1. Hg2SO4 in P2/c, monoclinic: rev-vdW-DF2 ΔE_f -1.04 eV atom⁻¹; vs experiment: formation enthalpy -741.99 kJ/mol, or -1.0986 eV/atom (298 K)
2. SnSc2N in P6_3/mmc, hexagonal: r2SCAN meta-GGA density of states within about 0.2 eV of the Fermi energy 0.310 states/eV per atom
3. Ni3Si in Pm-3m, cubic, (110) plane strained biaxially by -1%: AM05 volume 10.2 Å^3/atom
4. Ag3Ni in I4/mmm, tetragonal: DFT (PBEsol) volume 15.0 Å^3/atom
5. Be2CaNa2F8 in R-3m, rhombohedral: HSE06 hybrid DFT ΔE_f -3.41 eV atom⁻¹
6. BiLuO2 in R-3m, rhombohedral, +1.5% strain along [0001], no Poisson relaxation: SevenNet-l3i5 (machine-learned potential) ΔE vs. the undeformed cell 3.113 meV atom⁻¹, σ_uniaxial (tensile > 0) 3.757 GPa
7. Cs2GeCl2At2 in I4/mmm, tetragonal, same cell size and shape as Cs2SnCl2At2: r2SCAN meta-GGA electron band mass 0.35 mₑ
8. Al3NiY in Pnma, orthorhombic, +1.5% strain along [010], no Poisson relaxation: DFT (PBEsol) calculated VBM–CBM gap 0.00 eV
9. ZrScN in P-6m2, hexagonal: SCAN (remark: doubtful: it includes the strain energy of another functional's geometry) ΔE_f -1.42 eV atom⁻¹
10. Ca4SSe3 in Cmmm, orthorhombic: r2SCAN meta-GGA volume 25.5 Å^3/atom
11. NiMn6As2 in P-62m, hexagonal: r2SCAN meta-GGA (remark: doubtful: it includes the strain energy of another functional's geometry) ΔE_f -0.07 eV atom⁻¹
12. CoYC in P4_2/mmc, tetragonal: HSE06 hybrid DFT (remark: doubtful) ΔE_f -0.38 eV atom⁻¹
13. Al3Cu2RhSc3 in P-62m, hexagonal: AM05 volume 16.6 Å^3/atom
14. RhRuCa2O6 in C2/m, monoclinic: r2SCAN meta-GGA theoretical density 5.675 g/cm3, mean nearest-neighbour distance 2.056 Å, a-axis length 9.781 Å, lattice parameter b 3.131 Å, lattice parameter c 7.265 Å, angle between the a and c axes of the conventional cell 90.33 deg
15. C8H14O4 in P1, triclinic, (010) plane strained biaxially by -0.5%: r2SCAN+D3(BJ) volume 8.0 Å^3/atom; vs experiment: unstrained C8H14O4 (P1): volume 8.53 Å³/atom (296 K, diffraction)
16. Ag7Au in C2/m: SevenNet-0 (machine-learned potential) K_0 95 GPa
17. Ga2Se2Te in I41md, +1% biaxial strain in the (100) plane: DFT (PBEsol) (remark: doubtful) electron band mass 0.36 mₑ
18. Zr3TiS8 in P-43m: HSE06 hybrid DFT electron band mass 0.86 mₑ
19. Al6Cu3Ag in P3m1, trigonal: SevenNet-0 (machine-learned potential) ΔE_f -0.14 eV atom⁻¹
20. Ga4AuPdZr2 in Amm2, orthorhombic: MACE-MPA-0 (machine-learned potential) K_0 124 GPa
21. Ir3Ta in I4/mmm, tetragonal: HSE06 hybrid DFT ΔE_f -0.77 eV atom⁻¹
22. TaCs3Se4 in I-42m, tetragonal, at a pressure of 1.5 GPa: HSE06 hybrid DFT calculated VBM–CBM gap 3.09 eV
23. SnHf3 in P6_3/mmc, hexagonal: PBEsol+SOC density of states within about 0.2 eV of the Fermi energy 0.780 states/eV per atom
24. TaMnSe3 in P2_1/m, monoclinic, at a pressure of 4 GPa: HSE06 hybrid DFT magnetic moment 0.00 μ_B/atom